## niobium(IV) bromide in No. 12
HSE06+D3 results
V/N: 27.6 Å³ per atom
observed: volume 28.93 Å³/atom (298 K, diffraction)

## Cu1 Ge2 H4 Mn2 O10 in No. 14
PBE0 results
largest site-resolved magnetic moment: 3.29 Bohr magnetons
saturation magnetisation μ_0M_s: 0.00 T
E(lowest non-FM order) − E(FM): -9 meV per magnetic atom

## I1 La1 O2 Sr1 in No. 63
GGA-PBE results
enthalpy of formation: -2.81 eV atom⁻¹

## Al4 Ba3 Ge4 in No. 187
r²SCAN results
enthalpy of formation: -0.38 eV atom⁻¹

## Mn2Co4GeSi in R-3m
r²SCAN results
volumetric mass density: 8.29 g/cm^3
decomposition energy (negative if stable): 1 meV per atom
crystal binding energy relative to isolated atoms: 4.62 eV atom⁻¹
N(EF): 0.28 per eV per atom

## Au1 Hf1 Rh1 in No. 129
r²SCAN results
V/N: 17.3 Å³ per atom

## potassium ferrate(V) in No. 121
r2SCAN+U results
V/N: 18.7 Å³ per atom
observed: K3FeO4 (Pnma): volume 17.15 Å³/atom (diffraction)

## Ni1 Rh1 Sr1 in No. 74
r²SCAN results
largest site-resolved magnetic moment: 0.42 Bohr magnetons
saturation magnetisation μ_0M_s: 0.11 T
unsigned degree of spin polarisation at EF: 42 %
E(lowest non-FM order) − E(FM): 5 meV per magnetic atom

## LiNdSb2 in P4/nmm
r2SCAN+rVV10 results
volumetric mass density: 6.42 g/cm^3
decomposition energy (negative if stable): -26 meV per atom
N(EF): 0.20 per eV per atom

## NaPd2AlO6 in C2
r2SCAN+rVV10 results
incompressibility: 71 GPa

## Co3 H2 O10 P2 in No. 2
r2SCAN+U results
volumetric mass density: 4.08 g/cm^3

## full-Heusler Fe2NbAl
r²SCAN results
volumetric mass density: 7.58 g/cm^3
decomposition energy (negative if stable): 17 meV per atom
crystal binding energy relative to isolated atoms: 5.06 eV atom⁻¹

## Mo7 U1 in No. 229
GGA-PBE results
magnetic moment: 0.00 μ_B/atom

## Ta4WSi3 in I4/mcm
r²SCAN results
volumetric mass density: 13.33 g/cm^3
decomposition energy (negative if stable): 17 meV per atom
crystal binding energy relative to isolated atoms: 7.29 eV atom⁻¹
N(EF): 0.60 per eV per atom

## Zr2Ti3CuSb3 in P63/mcm
r2SCAN+rVV10 results
volumetric mass density: 7.42 g/cm^3
decomposition energy (negative if stable): 72 meV per atom
crystal binding energy relative to isolated atoms: 4.95 eV atom⁻¹
N(EF): 0.56 per eV per atom

## thallous tetrafluoroborate in No. 141
GGA-PBE results
enthalpy of formation: -2.64 eV atom⁻¹